Computed values

With r2SCAN, we obtain for a LuNiSi2(131) slab (Cmcm, orthorhombic) (NSP calculation) an electron work function of 4.20 eV.
With r2SCAN, we obtain for a Lu2FeAl3(12-32) slab (R-3m, rhombohedral) an E_surf of 1.62 J/m².
With r2SCAN, we obtain for a LiGeTaO5(11-2) slab (C2/c, monoclinic) a VBM depth below vacuum of 7.77 eV.
Calculations on an interstitial He atom in GaTi3N2 (P63/mmc, hexagonal) with r2SCAN yield a binding energy E_b of one inserted He atom of -3.04 eV, an effective volume of one added helium atom of 5.5 Å³ and a change in total magnetic moment of the cell on adding one He atom of 0.00 μB.
With r2SCAN, we obtain for Zr7Ta9C16 (P-1) a magnetic moment per atom of 0.00 μ_B/atom.
Calculations on LuTiTaO6 (Pna21) with r2SCAN yield a mean atomic volume of 11.4 A^3/atom.
Calculations on YMg2Rh3 (P-3m1, trigonal) with r2SCAN yield a formation energy per atom of -0.63 eV atom⁻¹.
Calculations on RaGaAlSe4 (P4/nbm, tetragonal) with r2SCAN+rVV10 yield a theoretical VBM–CBM gap of 2.49 eV.
Calculations on AlSb3O6 (Cmc21, orthorhombic) with r2SCAN yield a mean atomic volume of 15.8 A^3/atom.
With r2SCAN, we obtain for Dy2GaSi (P21/m, monoclinic) a volumetric mass density of 7.78 g/cm³, a formation energy ΔE_cp relative to the most competing phases of -15 meV atom⁻¹ and an electronic density of states at the Fermi level N(E_F) of 0.52 per eV per atom.
Calculations on Gd3AlO6 (Cmc21) with an estimate of Ce³⁺'s light (PBEsol ΔSCF and a learned potential's force constants) yield an estimated ΔE_Stokes(Ce³⁺) of 0.34 eV and a predicted full width at half maximum of each of the two Ce³⁺ emission sub-bands at 300 K of 241 meV.
With r2SCAN, we obtain for ZrReSi (Pnma) a formation energy per atom of -0.69 eV atom⁻¹.
With r2SCAN, we obtain for La2Sc2Si2O (I4/mmm, tetragonal) a magnetic moment per atom of 0.24 μ_B/atom.
Calculations on O vacancy in cubic BaSnO3 (Pm-3m) with r2SCAN, against HSE06's band edges yield a donor depth below E_c of 0.04 eV and a deepest defect transition level, from the nearer of the VBM and CBM of 0.19 eV.
Calculations on a Mg atom occupying an In lattice site in In7Te10 (R32, rhombohedral) with the study of a defect (r2SCAN+rVV10, against HSE06's band edges) yield a ΔH_f of the defect at E_F = E_VBM + E_g/2 in its most favorable growth limit of 0.40 eV.
Calculations on diamond cubic Si (Fd-3m) (bands: hse06, direction: fastest, kelvin: 300, field: 100, length: 50) with ensemble Monte Carlo (on r2SCAN's valleys corrected by HSE06) yield a μ_e along the field (Monte Carlo) of 1600 cm2/V·s.
With r2SCAN+rVV10, we obtain for ordered Cd0.2Zn0.8Te0.8S0.2 (I-4, tetragonal) a volumetric mass density of 5.60 g/cm³, a formation energy ΔE_cp relative to the most competing phases of 34 meV atom⁻¹ and an E_coh of 2.70 eV atom⁻¹.
Calculations on monoclinic SrAl2O4 with HSE06 with spin-orbit coupling where it matters, over all directions yield an effective mass of electrons of 0.43 mₑ.
Calculations on KPbIO6 (P312, trigonal) with r2SCAN yield a volumetric mass density of 5.16 g/cm³, a formation energy ΔE_cp relative to the most competing phases of 14 meV atom⁻¹ and an E_coh of 3.29 eV atom⁻¹.
Calculations on a Pd3Au13(100) slab (Amm2, orthorhombic) with r2SCAN yield an E_surf of 1.17 J/m².
Calculations on a neutral missing S atom in skutterudite Ge3Ir2S3 (S-rich limit) with r2SCAN yield a ΔE_f of 3.68 eV.
With r2SCAN, we obtain for Fe2AlO6 (P321, trigonal) (remark: the magnetic order is undecided) a magnetic moment per atom of 0.11 μ_B/atom.
Calculations on the (221) surface of MoIr3 (Pm-3m) with r2SCAN yield an electron work function of 4.90 eV.
With HSE06 with spin-orbit coupling where it matters, at 300 K, we obtain for ZnSnSbAs (Cc, monoclinic) a hole density-of-states effective mass (HSE06) of 0.22 mₑ.
With r2SCAN, we obtain for a neutral missing Pt atom in ThPt2Si2 (P4/nmm, tetragonal) (Pt-rich limit) a ΔE_f of 2.13 eV.
With r2SCAN, we obtain for LaMgRu (C2/m, monoclinic) a volumetric mass density of 6.18 g/cm³, a formation energy ΔE_cp relative to the most competing phases of 41 meV atom⁻¹, an E_coh of 4.18 eV atom⁻¹ and an electronic density of states at the Fermi level N(E_F) of 0.66 per eV per atom.
Calculations on HgBe2S3 (Fdd2, orthorhombic) with r2SCAN+rVV10, averaged at 300 K yield a mean hole effective mass m_h* of 1.04 mₑ.
Calculations on AgCd2InSe4 (I-42m, tetragonal) with r2SCAN+rVV10 yield a volumetric mass density of 5.66 g/cm³, a formation energy ΔE_cp relative to the most competing phases of 1 meV atom⁻¹ and an E_coh of 3.02 eV atom⁻¹.
Calculations on NpSn3 (Pm-3m, cubic) with r2SCAN yield a mean atomic volume of 25.7 A^3/atom. As measured, it has a volume of 24.77 Å³/atom (diffraction).
Calculations on the (001) surface of Pd3Se4 (C2/m) with RPBE yield a *CO adsorption energy ΔE from RPBE of -0.01 eV, a *COOH adsorption energy ΔE from RPBE of 0.10 eV and an E_ads(CO) − E_ads(COOH) (RPBE) of -0.12 eV.
With r2SCAN, we obtain for Y5PdSe4 (C2/m, monoclinic) a G of 40 GPa and a Young modulus of 103 GPa.
Calculations on TiTa3C4 (Pm-3m, cubic) with r2SCAN yield a volumetric mass density of 12.17 g/cm³, an E_coh of 8.19 eV atom⁻¹ and an electronic density of states at the Fermi level N(E_F) of 0.286 per eV per atom.